formula & space group & system & method & remark & ε$_s$ & measured \\
\hline
ZnSe & P63mc & on the lattice of ZnS & DFT (PBEsol) & - & 8.6 & unstrained ZnSe (phase not stated): static permittivity 9.1 (single crystal, low frequency, cubic) \\
willemite-II Si3N4 & I-43d & at 5 GPa & DFT (PBE) & - & 9.4 & Si3N4 (phase not stated) at ambient pressure: static permittivity 7.6 \\
orthorhombic Ti$_2$GeO$_6$ & C222 & with the lattice vectors of Ti$_2$SnO$_6$ & DFT (PBE) & - & 8.9 & - \\
SnSiC2 & P-4m2 & - & DFT (PBE) & - & 12.5 & - \\
Ga2ScN3 & P3m1 & on the lattice of Ga2AlN3 & DFT (PBEsol) & - & 10.4 & - \\
hexagonal tungsten disulphide (WS$_2$) & P6$_3$/mmc & at p = 1 GPa & PBE+D3(BJ) & - & 11.9 & - \\
monoclinic NbVO$_5$ & Cm & - & DFT (PBEsol) & - & 44.5 & - \\
anti-Ruddlesden-Popper Ca$_4$Sb$_2$O & I4/mmm & (001)-plane biaxial strain: -0.8% & DFT (PBEsol) & doubtful & 34.5 & - \\
orthorhombic titanium orthosilicate (TiSiO$_4$) & Cmmm & [100] axis strained by -2.25%, remaining dimensions unchanged & DFT (PBE) & doubtful & 55.2 & Ti0.5Si0.5O2 (alloy): static permittivity 23 (sol-gel film calcined at 600 C, 0.5 kHz to 13 MHz, approximate) \\
hexagonal lanthanum(III) oxide & - & uniaxial strain ε = -2% along [0001] & DFT (PBE) & - & 29.0 & unstrained La2O3 (hexagonal, P-3m1): static permittivity 30 \\
Rb2S & Pnma & - & DFT (PBEsol) & - & 9.5 & - \\
trigonal AlBNP & P3m1 & biaxially strained by -3% in the (0001) plane, cell otherwise fixed & DFT (PBE) & - & 10.0 & - \\
cubic ordered Al$_{0.25}$In$_{0.75}$P & P$\bar{4}$3m & - & DFT (PBEsol) & doubtful & 13.1 & - \\
trigonal ordered Sn$_{0.25}$Si$_{0.75}$C & P3m1 & - & DFT (PBEsol) & - & 11.4 & - \\
cubic sodium hexafluoroantimonate(V) (NaSbF$_6$) & Fm$\bar{3}$m & uniaxial strain ε = +0.8% along [110] & DFT (PBEsol) & - & 3.5 & - \\
cubic hafnium dioxide & - & - & DFT (PBEsol) & - & 33.8 & static permittivity 22 (single crystal, 298 K, stabilized with 15% yttria) \\
alpha-CsCl & Pm-3m & -1.5% biaxial strain in the (111) plane & DFT (PBEsol) & - & 8.0 & unstrained CsCl (Pm-3m): static permittivity 7.2 \\
orthorhombic calcium iodide (CaI$_2$) & Pnnm & uniaxial strain ε = +0.8% along [010] & r2SCAN meta-GGA & - & 7.2 & - \\
Mg4SeTe3 & P3m1 & -1.5% biaxial strain in the (0001) plane, other dimensions held & DFT-LDA & - & 7.7 & - \\
orthorhombic perovskite scandium aluminate & - & biaxially strained by +2.4% in the (001) plane, cell otherwise fixed & DFT (PBE) & - & 23.1 & - \\
rock-salt magnesia & - & - & r2SCAN+D3(BJ)-ATM & - & 9.5 & static permittivity 9.65 (cubic, 298 K) \\
hexagonal ordered InGa$_{0.5}$Al$_{0.5}$O$_3$ & P$\bar{6}$m2 & biaxially strained by -4.5% in the (0001) plane, cell otherwise fixed & DFT (PBE) & - & 10.3 & - \\
tetragonal ordered In$_{0.5}$Al$_{0.5}$P & P$\bar{4}$m2 & (001)-plane biaxial strain: -1% & DFT (PBE) & - & 12.1 & - \\
low quartz (silicon dioxide) & - & at p = 3 GPa & r2SCAN meta-GGA & - & 4.6 & SiO2 (quartz, P3121) at ambient pressure: static permittivity 4.5 (at 1.8 GHz) \\